First-principles data

monoclinic Ti4WC5 (space group C2/m, monoclinic) by r2SCAN → bulk modulus 290 GPa
orthorhombic strontium zirconium oxide (space group Pnma, orthorhombic) by r2SCAN → bulk modulus 160 GPa; vs experiment: bulk modulus = 157 GPa (powder, quoted from McKnight et al. and Knight and Bull)
Mg15Hf48ZnN16 (space group Fmm2) by r2SCAN → bulk modulus 125 GPa
rhombohedral NbTeSe (space group R3m, rhombohedral) by r2SCAN+D4 → bulk modulus 37 GPa
hexagonal Hf6PtBi2 (space group P-62m, hexagonal) by r2SCAN → bulk modulus 126 GPa
tetragonal Sc4O5 (space group I4/m, tetragonal) by r2SCAN+rVV10 → bulk modulus 175 GPa
defect chalcopyrite HgIn2Te4 (space group I-4) by r2SCAN+rVV10 → bulk modulus 29 GPa; vs experiment: HgIn2Te4 (defect stannite, I-42m): bulk modulus = 29.9 GPa (single crystal, 77 K or room temperature, ultrasonic pulse superposition)
orthorhombic TaNb2Ru3 (space group Pmma, orthorhombic) by r2SCAN → bulk modulus 251 GPa
defect chalcopyrite manganese gallium sulfide by r2SCAN+rVV10 → bulk modulus 47 GPa
orthorhombic ZrGe (zirconium monogermanide) (space group Cmcm, orthorhombic) by r2SCAN → bulk modulus 131 GPa
monoclinic V3O7 (trivanadium heptaoxide) (space group C2/c, monoclinic) by r2SCAN+U → bulk modulus 83 GPa
NaLa16Cu15Sb32 (space group I-42m) by r2SCAN+rVV10 → bulk modulus 72 GPa
Na2MgSnTe4 (space group C2) by r2SCAN+rVV10 → bulk modulus 17 GPa
monoclinic ScGaO3 (space group C2/m, monoclinic) by r2SCAN → bulk modulus 160 GPa
tetragonal Zr4CoCu (space group P4/mcc, tetragonal) by r2SCAN → bulk modulus 113 GPa
monoclinic BaGa2As2 (space group P2_1/c, monoclinic) by r2SCAN+rVV10 → bulk modulus 45 GPa